First-principles data

According to HSE03, BiSb₃S₂Te₄ [Cm] has a computed band gap E_g of 0.27 eV.
According to PBE0@PBE, monoclinic zirconium dioxide (010) (5.2 Å film) has a computed minimum vertical band gap of 4.419 eV. In experiments on bulk ZrO2 (monoclinic, P21/c), the smallest direct gap is 5.3 eV (electron energy loss spectroscopy).
According to GGA-PBE, ordered Hf₀.₅Zr₀.₅O₂ [Pc] (remark: doubtful: it includes the strain energy of another functional's geometry) has an energy relative to the composition-weighted average of HfO₂ and ZrO₂ in their Pca21 forms of -0.140 meV/atom.
At the GGA-PBE level, the (101) surface of Ir2Cu [I4/mcm] (3.5 Å film) shows a work function φ of 4.76 eV.
At the GGA-PBE level, 2H-aluminum phosphide (112̄0) (11.7 Å film) shows a CBM depth below vacuum of 3.89 eV.
At the GGA-PBE level, Pb_Nb in TaNb₂C₃ (tantalum niobium carbide) [P3̄m1] (1 in 8) shows a substitutional energy of 7.74 eV.
At the GGA-PBE level, neutral Cᵢ in Ta₅NbN₆ (tantalum niobium nitride) [Pm] (24-atom cell) shows a mean density of states in a window of roughly ±0.4 eV centred on E_F of 0.153 states/eV per atom.
At the GGA-PBEsol level, Se_Cl in a sheet of cadmium chloride (1 in 24) (remark: doubtful) shows a VBM depth below vacuum of 7.19 eV.
At the RPBE level, 4H-silicon carbide (101̄0) (8.0 Å film, hydrogen-capped) shows a VBM depth below vacuum of 4.98 eV.
According to GGA-PBEsol, Nb₂CO (112̄0) [P6̄m2] (9.0 Å film) has a mean density of states in a window of roughly ±0.2 eV centred on E_F of 0.648 states/eV per atom.
According to DFT-LDA, TiSnSe₄ (titanium tin selenide) [P2/m] (remark: doubtful: it includes the strain energy of another functional's geometry) has a heat of formation of -0.67 eV/atom.
According to PBE0@PBE, ordered Hf₀.₅Zr₀.₅GeO₄ [I4̄m2] has a computed band gap E_g of 6.78 eV.
According to GGA-PBEsol, the (11-20) surface of Ga2Al3As5 [R3m] (4.1 Å film) has a VBM depth below vacuum of 5.40 eV.
At the LAK level, a sheet of BiSbS3 shows a reciprocal of the direction-averaged inverse hole effective mass of 1.171 m0.
According to GGA-PBE, neutral v_O (next to 2 Ir and 1 Ru) in WRuIr₂O₈ (tungsten ruthenium iridium oxide) [Cmmm] (24-atom cell) has a mean density of states in a window of roughly ±0.4 eV centred on E_F of 0.447 states/eV per atom.
At the GGA-PBE level, Ga_Si in Ge₂SiC [R3m] (1 in 7) shows a mean density of states in a window of roughly ±0.4 eV centred on E_F of 0.150 states/eV per atom.
According to DFT-LDA, Si₂C₃ (001) [C2/m] (4.2 Å film) (remark: doubtful: it includes the strain energy of another functional's geometry) has a surface energy σ of 2.53 J/m^2.
According to PW91, neutral v_H in silver hydride [P3m1] (36-atom cell, H-rich) (remark: doubtful: it includes the strain energy of another functional's geometry) has an E_f of -0.04 eV.
According to r2SCAN+D3(BJ), P_Se (site 4 of 4) in ordered ZrS₀.₅SeTe₀.₅ [P3m1] (1 in 12) has a lattice parameter a of 3.737 Å, a lattice constant c of 26.04 Å, an average distance from the impurity site to the 3 nearest atoms of 2.505 Å and a relative change in volume per atom of 0.288 %.
At the GFN1-xTB (tight binding) level, Al3GaPAs2Sb [Cm] shows a speed of sound (longitudinal, polycrystalline) of 4.826 km/s, a transverse wave speed c_T in a polycrystalline solid of 2.546 km/s and a Debye characteristic temperature from elastic data of 298.4 K.
At the MACE-MPA-0+D3(BJ) (machine-learned potential) level, an isolated sheet of orthorhombic antimony triselenide (1 layer) shows an energy of cleavage of 0.52 J/m^2.
At the PBE+D3(BJ) level, platinum disulfide [P3̄m1] shows a V/N of 17.2 A^3/atom. Measurements on PtS2 (P-3m1) find a volume of 18.26 Å³/atom (diffraction).
According to GGA-PBE, WC-type niobium nitride (112̄0) (11.8 Å film) has a mean density of states in a window of roughly ±0.2 eV centred on E_F of 0.426 states/eV per atom.
According to GGA-PBEsol, Li₉Bi₂Sb (lithium bismuth antimonide) [Immm] has a mean bond length at the Bi site for 8-fold coordination of 2.871 Å.
According to r²SCAN, Nb substituting for Fe in bcc Fe [Im-3m] (1 in 32) has a mean density of states in a window of roughly ±0.4 eV centred on E_F of 0.669 states/eV per atom, an electron spin polarization in an energy window around E_F of -39.67 %, a total spin moment per cell of 75.71 Bohr magnetons and a largest local magnetic moment (spin contribution) of 2.600 Bohr magnetons.
According to GGA-PBEsol, ilmenite sodium antimonate [R3̄] (remark: doubtful) has a reciprocal of the direction-averaged inverse hole effective mass of 4.403 m0.
According to GGA-PBEsol, rock-salt cesium hydride has an average electronic part of the relative permittivity of 3.295.
At the r²SCAN level, LuAP [R3c] (remark: doubtful) shows a reciprocal of the direction-averaged inverse hole effective mass of 0.926 m0.
At the GGA-PBE level, ordered CdS₀.₄Se₀.₂Te₀.₄ (112̄0) [R3m] (4.3 Å film) shows a CBM depth below vacuum of 3.33 eV.
At the GGA-PBE level, the (11-20) surface of FePt2Ni4 [R-3m] (5.3 Å film) shows a net magnetic moment μ of 0.94 μB per atom.
At the r²SCAN level, Zr₆CO [P312] shows a theoretical density of 6.411 g/cc, an average nearest-neighbor distance of 2.279 Å, a lattice parameter a of 5.691 Å, a lattice constant c of 5.313 Å, a mean bond length at the O site for 6-fold coordination of 2.295 Å and a mean bond length at the C site for 6-fold coordination of 2.276 Å.
At the HSE06@PBE level, wurtzite tin carbide (112̄0) (7.1 Å film, hydrogen-capped) shows a computed band gap E_g of 3.50 eV.